Simulation summary

GeNa2PbSe4 (Cm, no. 8) ((010) biaxial strain, ε = +2.25%) was studied in HSE, where its volume equals 26.0 Å³/atom. Within r2SCAN+rVV10, Pd2Si3 (P63/mmc, no. 194) (-1.2% [0001] uniaxial strain) is found to have a volume of 15.6 Å³/atom. Within TM, Pd3Au (Cmmm) is found to have a volume of 15.3 Å³/atom. Within HSE, InKS (Cmcm, no. 63) is found to have a volume of 30.1 Å³/atom. MgPRb (P4/nmm, no. 129) was studied in r²SCAN, where its volume equals 26.7 Å³/atom. Within r²SCAN, CoNb2Ni5 (C222, no. 21) is found to have a volume of 12.0 Å³/atom. Within r2SCAN+D4, Cd2Ga3InO8 (R-3m, no. 166) is found to have a volume of 11.9 Å³/atom. Within HSE, Ir4P4STe3 (R3, no. 146) is found to have a volume of 17.5 Å³/atom. Within mBEEF, pyrite-type cadmium peroxide is found to have a volume of 13.0 Å³/atom. Within BEEF-vdW, Sc3InO (Pm-3m) is found to have a volume of 17.8 Å³/atom. Within HSE, C2HfV2 (R-3m, no. 166) is found to have a volume of 11.4 Å³/atom. ordered Sn0.25Si0.25Ge0.5 (P3m1, no. 156) (+3% [1-100] uniaxial strain) was studied in GFN1-xTB (tight binding), where its volume equals 25.8 Å³/atom. Within r²SCAN, NbNi8V3 (Immm, no. 71) is found to have a volume of 11.7 Å³/atom. Ta3W (P4/mmm) was studied in OFR2, where its volume equals 17.2 Å³/atom. BaLaNi2P2 (P-3m1, no. 164) was studied in SevenNet-l3i5 (machine-learned potential), where its volume equals 20.8 Å³/atom. Within GFN1-xTB (tight binding), C (Fd-3m) (+1.5% biaxial strain in the (110) plane) is found to have a volume of 5.7 Å³/atom. In the lab, unstrained C (Fd-3m) shows a volume of 5.67 Å³/atom (diffraction).